Measurements on Cu3SbS4 (I-42m) find a volume of 19.55 Å³/atom (diffraction). With rSCAN, we obtain for Cu$_{3}$SbS$_{4}$ (I$\bar{4}$3m) a V/N of 18 Å³/atom.
Calculations on MgLiSn (F-43m) with PBEsol yield a softest optical mode frequency at q = 0 (negative if unstable) of 155.7 1/cm.